Computed values

DFT (r2SCAN) gives Pu2Na3F12 (P1) an atomic volume of 13 Å³/atom. hybrid DFT (HSE06) predicts that CsAgMnO3 (P21/m) has an atomic volume of 17 Å³/atom. DFT (r2SCAN) predicts that Rh2IrPt6B (R3m) has an atomic volume of 14 Å³/atom. r2SCAN+U predicts that Zr2MnCl6 (P-3m1) has an atomic volume of 23 Å³/atom. DFT (r2SCAN) predicts that AlKSiS4 (P422) has an atomic volume of 26 Å³/atom. hybrid DFT (HSE06) predicts that Os2RaO6 (P-1) has an atomic volume of 13 Å³/atom. DFT (r2SCAN) gives TiTaNb3Os3 (Pmma) an atomic volume of 16 Å³/atom. As measured, RuP4 (P-1) has a volume of 15.44 Å³/atom (diffraction). DFT (PBE) gives RuP4 (ruthenium tetraphosphide) (C2/c) an atomic volume of 16 Å³/atom. DFT (r2SCAN) gives CoRa4O5 (P4/nmm) an atomic volume of 20 Å³/atom. DFT (r2SCAN) gives Zn3FeSe3S (Pmm2) an atomic volume of 22 Å³/atom. DFT (r2SCAN) gives AuKRb2O2 (Pnnm) an atomic volume of 24 Å³/atom. hybrid DFT (HSE06) gives CoNa5O4F2 (P-1) an atomic volume of 13 Å³/atom.